Simulation summary

Compound, Symmetry, Case, Method, Remark, Result, experimental value
orthorhombic indium gallium sulfide (InGaS3), Cmc21, S_In, r2SCAN+rVV10 with HSE06 band edges, -, (0/−) CTL above the VBM 1.39 eV; (0/−) CTL below the CBM 1.39 eV, -
theta-Al2O3, C2/m, (Mg_Al + F_O) complex, hybrid DFT (HSE06), -, "Eb (Fermi level at the valence band maximum, > 0 is attractive) 0.37 eV; Eb (Fermi level in the middle of the gap, > 0 is attractive) 0.97 eV; Eb (Fermi level at the conduction band minimum, > 0 is attractive) 0.28 eV; Eb (neutral defects, > 0 is attractive) 6.73 eV", -
rhombohedral NiPt intermetallic, R-3m, "(01-12) surface, outermost layer NiPt, subsurface NiPt", DFT (r2SCAN), -, site-projected magnetic moment of the outermost Ni atoms 1.08 μ_B, -
monoclinic C15H15Cl5Cu5N3S3 (0 1 0), Cm, "outermost layer H, subsurface H, CN, C2H2 and Cl, from the bulk band edges", hybrid DFT (HSE06), -, E_vac − E_CBM 1.15 eV, -
weberite-type La3TaO7, Cmcm, "La vacancy, site 4a at 0 0 0, in the growth that favours it most", r2SCAN with HSE06 band edges, "By its imaginary polar vibration the perfect crystal would distort at 0 K, and these numbers are for the undistorted form", formation energy E_f of the defect with charge +3 for a Fermi level at the top of the valence band 2.27 eV; formation energy E_f of the defect with charge +2 for a Fermi level at the top of the valence band 2.94 eV; formation energy E_f of the defect with charge 0 for a Fermi level at the top of the valence band 4.76 eV; formation energy E_f of the defect with charge -3 for a Fermi level at the top of the valence band 8.08 eV, -
triclinic SrBi6O4(PO4)4, P-1, -, DFT (r2SCAN), -, average volume per atom 13.7 Å³ per atom, "volume = 13.59 Å³/atom (293 K, diffraction)"
orthorhombic strontium palladium oxide (Sr2PdO3), Immm, "(1 1 0) surface, outermost layer O, subsurface Sr2PdO2, from the bulk band edges", hybrid DFT (HSE06), -, IP 6.11 eV, -
As2SeS2, P21/c, N on Se's site, r2SCAN+rVV10 with HSE06 band edges, -, (+/0) CTL above the VBM 0.22 eV; (+/0) CTL below the CBM 1.58 eV; (0/−) CTL above the VBM 0.62 eV; (0/−) CTL below the CBM 1.18 eV, -
antiperovskite Sr3SnO, Pm-3m, V_Sn, r2SCAN+rVV10 with HSE06 band edges, further charges may be stable, (2+/+) CTL above the VBM 0.15 eV; (2+/+) CTL below the CBM 0.00 eV; (+/0) CTL above the VBM 0.16 eV; (+/0) CTL below the CBM 0.00 eV, -
tetragonal Al2GeTe (1 0 1), I-42d, "outermost layer a half layer of Al, subsurface Te, from the bulk band edges", hybrid DFT (HSE06), -, IP 5.07 eV, -
monoclinic ordered AgTe0.5S1.5, Cc, "Sb_Te, in the growth regime where the defect forms most readily", r2SCAN with HSE06 band edges, -, formation energy E_f of the defect with charge +2 for a Fermi level at the top of the valence band 0.79 eV; formation energy E_f of the defect with charge +1 for a Fermi level at the top of the valence band 0.48 eV; formation energy E_f of the defect with charge 0 for a Fermi level at the top of the valence band 1.18 eV; formation energy E_f of the defect with charge -1 for a Fermi level at the top of the valence band 1.27 eV, -
rhombohedral Bi2Ge3Te6 (0001), R3m, "outermost layer Te, subsurface Bi, Te, Bi, Te, Ge, Te and Ge and, on the other side, outermost layer Ge, subsurface Te, Te, Ge, Te and Ge", r2SCAN+rVV10, -, average surface energy 0.28 J m-2; average isotropic surface stress (positive = tensile) 0.7 N/m, -